Simulation summary

| formula | symmetry | system | measured | method | remark | result |
|---|---|---|---|---|---|---|
| B1 tin monocarbide | - | - | - | rev-vdW-DF2 | - | calculated band gap E_g 0.00 eV |
| hafnium tantalum carbide Hf2TaC3 | P-3m1, No. 164 | - | - | MS2 | - | D(E) averaged from about 0.2 eV below to about 0.2 eV above E_F 0.220 states/eV per atom |
| Nb2TiTaO8 | Pmmm | on the lattice of Nb2TiVO8 | - | LAK | - | D(E) averaged from about 0.4 eV below to about 0.4 eV above E_F 0.490 states/eV per atom |
| Cd2Zn2S3Se | Pm, No. 6 | - | - | RPBE | - | volume 24.6 A^3/atom |
| indium sodium oxide In3Na5O4 | Pmm2, No. 25 | ε = +1% along [010], all other strain components zero | - | r2SCAN+D3(BJ) | doubtful | D(E) averaged from about 0.4 eV below to about 0.4 eV above E_F 0.118 states/eV per atom |
| W-Nb compound W2Nb3 | Fmmm, No. 69 | -1% (001) biaxial strain | - | DFT (PBE) | - | D(E) averaged from about 0.2 eV below to about 0.2 eV above E_F 0.739 states/eV per atom |
| CrI2 | P21 | +4.5% biaxial strain in the (010) plane, other dimensions held | unstrained CrI2 (Cmc21): ordered moment 2.95 μB (for Cr, 8 K, time-of-flight neutron powder diffraction) | PBE+D3(BJ) | - | maximum atom-resolved spin moment 3.656 μ_B; E(ε) − E(0) 20.76 meV atom⁻¹; direction-averaged in-plane stress σ_ip (positive for tension) 2.207 GPa |
| Fe-Co-Ni compound FeCoNi2 | R3m, No. 160 | 6 GPa | - | rSCAN | - | D(E) averaged from about 0.2 eV below to about 0.2 eV above E_F 0.905 states/eV per atom; spin polarization near the Fermi level -70.58 %; maximum atom-resolved spin moment 3.018 μ_B |
| Mn-Fe-Pt-Ni compound MnFe2Pt4Ni5 | Pmm2, No. 25 | uniaxial [100] strain of -1.5% | - | DFT (PBEsol) | - | D(E) averaged from about 0.4 eV below to about 0.4 eV above E_F 0.867 states/eV per atom; spin polarization near the Fermi level -30.90 %; maximum atom-resolved spin moment 3.432 μ_B; E(ε) − E(0) 1.596 meV atom⁻¹; uniaxial stress (tension positive) -2.684 GPa |
| Pt3Pd3GeSi2 | P-62m, No. 189 | +3.6% (0001) biaxial strain | - | DFT (r2SCAN) | - | a 6.680 Å; cell parameter along the c axis 3.493 Å; mass density 12.71 g/cm³; mean distance to the closest neighbouring atom 2.480 Å; shortest Pd nearest-neighbour distance 2.580 Å; longest Pd bond length in the first coordination shell 2.903 Å |
| CrBr3 | R-3 | -1.5% uniaxial strain along [1-100] | unstrained CrBr3 (R-3): volume 25.74 Å³/atom (diffraction) | rev-vdW-DF2 | - | volume 26.0 A^3/atom |
| Li-Mg-Ti compound LiMg14Ti | Amm2, No. 38 | - | - | revPBE | - | magnetic moment per atom 0.07 μB/atom |
| strontium titanium iridium oxide Sr2TiIrO6 | I4/m, No. 87 | - | - | DFT (PBEsol) | - | D(E) averaged from about 0.2 eV below to about 0.2 eV above E_F 0.429 states/eV per atom; G_Hill 88.80 GPa; VRH-averaged elastic modulus E 230.8 GPa; VRH Poisson's ratio 0.299; polycrystalline P-wave velocity 6.624 km s⁻¹; transverse acoustic velocity v_T in polycrystalline form 3.543 km s⁻¹ |
| gold cadmium antimonide AuCdSb | F-43m, No. 216 | uniaxial [001] strain of -1.2% | - | PET-OMat-S (machine-learned potential) | - | E(ε) − E(0) 0.120 meV atom⁻¹; uniaxial stress (tension positive) -0.140 GPa |
| GeF2 (germanium(II) fluoride) | P2_12_12_1, No. 19 | - | - | DFT (r2SCAN) | - | effective mass of electrons 0.98 mₑ |
| LT-TiPtGe | - | +1.6% equibiaxial strain in (001), other strain components zero | - | GLLB-SC | - | harmonic average of the effective mass of holes over crystal directions 0.593 mₑ |
| NiGe (nickel monogermanide) | P6_3/mmc, No. 194 | - | NiGe (Pnma): volume 13.40 Å³/atom (diffraction) | DFT (LDA) | - | volume 13.2 A^3/atom |
| LaCoO3 (lanthanum cobaltate) | Imma, No. 74 | moments aligned ferromagnetically | LaCoO3 (phase not stated): saturation moment per atom 0.14 μB (film, 10 K, epitaxially strained on LSAT(111)) | DFT (PBEsol) | - | magnetic moment per atom 0.25 μB/atom |
| tungsten arsenide WAs | I4_1md, No. 109 | - | - | DFT (PBEsol) | - | formation energy from the elements 0.12 eV per atom |
| CaCu5-type lanthanum pentanickel | - | -1.5% (11-20) biaxial strain | - | DFT (PBEsol) | - | relative change in the (11-20) interplanar spacing 1.536 % |
| PbCaHf2O6 | P4/mmm | - | - | DFT (PBE) | - | effective mass of electrons 0.62 mₑ |
| TiO2(B) | C2/m | -1.5% biaxial strain in the (001) plane | - | DFT (LDA) | - | E(ε) − E(0) 6.643 meV atom⁻¹; direction-averaged in-plane stress σ_ip (positive for tension) -6.071 GPa |
| lead iron niobium oxide Pb2FeNbO6 | P4/mmm, No. 123 | +1.5% shear deformation between [001] and [100] | - | DFT (PBEsol) | - | magnetic moment per atom 0.33 μB/atom |
| rock-salt NaBr | Fm-3m | - | band gap 7.5 eV (rock-salt, approximate) | DFT (PBE) | - | calculated smallest valence-to-conduction band gap at the same k-point 4.217 eV |